Measurements on Ge (Fd-3m) find a volume of 22.64 Å³/atom (298 K, diffraction). Within r²SCAN, tetragonal Ge (germanium) [I4/mmm, tetragonal] (initialized in the I4/mmm phase) is found to have a mean atomic volume of 18.9 Å³ per atom.

Within GGA-PBEsol, HfMn3Fe3Ge6 [P2] (+2% uniaxial strain along [100]) is found to have a mean atomic volume of 13.4 Å³ per atom.

orthorhombic HfTi3Si4 [Pmn2_1, orthorhombic] (Pmn21 atomic arrangement with 20% mixed pairs) was studied in WC, where its DOS near EF (about ±0.4 eV) equals 0.389 states/eV per atom.

Within GGA-PBE, orthorhombic Nb3Mo3PtAl [Pmm2, orthorhombic] (uniaxially strained by -2% along [100]) is found to have a DOS near EF (about ±0.2 eV) of 1.132 states/eV per atom.